formula, space group, system, functional, remark, result, expt.
HgZnSSe, R3m, +1.5% biaxial strain in the (0001) plane, PET-MAD-S 1.6+D3(BJ) (machine-learned potential), -, volume 24.3 Å³ per atom, -
HgInSbSe, R3m, -, WC, -, volume 32.3 Å³ per atom, -
Ti3W2Rh, I4/mmm, I4/mmm order with 67% unlike pairs, r²SCAN, -, volume 15.4 Å³ per atom, -
InAl3STe5, Cm, -, DD-r2SCANH, -, computed band gap 1.77 eV, -
Mo2MnS2Se4, P3m1, -, rVV10+SOC, "not the ground state; doubtful: the run may have ended in a false, metastable or unconverged electronic or spin state", "density of states within about 0.2 eV of the Fermi level 0.433 states/eV per atom; largest spin moment on one atom 2.028 μB; largest orbital moment on one atom, in size 0.027 μB", -
CuAu-ordered In0.5Ga0.5P, -, +2.4% biaxial strain in the (001) plane, GGA-PBEsol, -, lattice constant a 4.085 Å; lattice constant c 5.549 Å; density 4.421 g/cm³; mean distance to the nearest neighbour 2.438 Å; shortest distance from Ga to its first shell of neighbours 2.405 Å; longest distance from Ga to its first shell of neighbours 2.405 Å, -
Pd2AuCuSn4, P312, -, r²SCAN, -, density of states within about 0.4 eV of the Fermi level 0.352 states/eV per atom; energy relative to the P-3m1 order 11.54 meV/atom, -
ScAuAg, I4mm, -, HSE, -, lowest optical phonon at the zone centre (negative if imaginary) 110.7 cm⁻¹, -
ScAlO3, P63/mmc, -, r²SCAN, -, computed band gap 3.28 eV, -
Co3GeSi, Cmcm, "-2.4% biaxial strain in the (001) plane, other dimensions held", GGA-PBEsol, -, computed band gap 0.00 eV, -
CeCo3B2, P6/mmm, +2% biaxial strain in the (0001) plane, GGA-PBEsol, -, volume 10.8 Å³ per atom, unstrained CeCo3B2 (P6/mmm): volume 11.23 Å³/atom (diffraction)
In3Ag2Co2Sb3, P3m1, at 2 GPa, HSE, -, computed band gap 0.00 eV, -